Simulation summary

Formula; Symmetry; Method; Volume per atom [Å^3/atom]; expt.
Cs3La2SmS6; C2/m, #12; r2SCAN+rVV10; 31.5; -
Sr2NiPtIn4; Amm2, #38; r²SCAN; 24.1; -
K3Sc(PO4)2; P-3, #147; r²SCAN; 14.0; volume = 13.99 Å³/atom (293 K, diffraction)
Fr2RbAgF6; Fm-3m, #225; r²SCAN; 21.3; -
Li3PmSc2S6; C2/m; r²SCAN; 19.3; -
ordered Mg0.25Zn0.75; Pmmn, #59; r²SCAN; 16.1; -
RuIrGe2; Pmc2_1, #26; r²SCAN; 14.9; -
YSc5Ag4; P4/mmm, #123; r²SCAN; 21.7; -
CaYRu2Si4; Pm, #6; r²SCAN; 17.8; -
Sr4AuIn; C2/c, #15; r²SCAN; 40.0; -
C11H12ClN3S2; P-1; r2SCAN+rVV10; 10.6; -
La3Au9Ga2; Immm, #71; r²SCAN; 21.6; -
Ru2TiSn; P4/mmm, #123; r²SCAN; 15.3; -
PdPt3Sb8; R-3, #148; r²SCAN; 23.0; -
Ca2Au2Al; C2/c, #15; r²SCAN; 23.3; -
Ti3VW; P-1, #2; r²SCAN; 16.2; -